Calculated properties

* Al2Si2S5O in Cm: PBEsol E_form -1.08 eV atom⁻¹
* Sn4GeSSe9 in Cm: r2SCAN+D3(BJ)+SOC (remark: doubtful: it includes the strain energy of another functional's geometry) E_form -0.39 eV atom⁻¹
* Ag3Sn in I4/mmm: MS0 (remark: doubtful: it includes the strain energy of another functional's geometry) E_form -0.04 eV atom⁻¹ [lab value: Ag3Sn (Pmmn): formation enthalpy -18.76 kJ/mol (298.15 K, solid-state EMF at 327-427 K)]
* Zr6CoRu3Sn6 in P-6: PBEsol E_form -0.53 eV atom⁻¹
* Ti4Ru2Ir in P-1: GAM (remark: doubtful: it includes the strain energy of another functional's geometry) E_form -0.63 eV atom⁻¹
* Zr2VSi2 in P4/mbm: PBEsol E_form -0.83 eV atom⁻¹
* Zr2N in I41/amd: WC (remark: doubtful: it includes the strain energy of another functional's geometry) E_form -1.38 eV atom⁻¹
* LaNb2O6 in C2/m: PBEsol E_form -2.96 eV atom⁻¹
* PdNi4S8 in F-43m: r2SCAN E_form -0.39 eV atom⁻¹
* Sc2InAl2N5 in Imm2: r2SCAN E_form -1.32 eV atom⁻¹
* titanium monoaluminide in R-3m: r2SCAN E_form -0.10 eV atom⁻¹ [lab value: TiAl (L10 (γ), P4/mmm): formation enthalpy -75.3 kJ/mol (298 K)]
* YLuInSc3Pd6 in Imm2: r2SCAN+D3(BJ)-ATM E_form -0.89 eV atom⁻¹
* ordered SnTe0.125S0.875 in Cm: r2SCAN+rVV10 E_form -0.50 eV atom⁻¹
* ScAlO3 perovskite in Pnma: r2SCAN+D3(BJ) E_form -3.63 eV atom⁻¹
* Ir4Al in I4/m: PBEsol E_form -0.30 eV atom⁻¹
* NbPdGe in Pnma: PBEsol E_form -0.56 eV atom⁻¹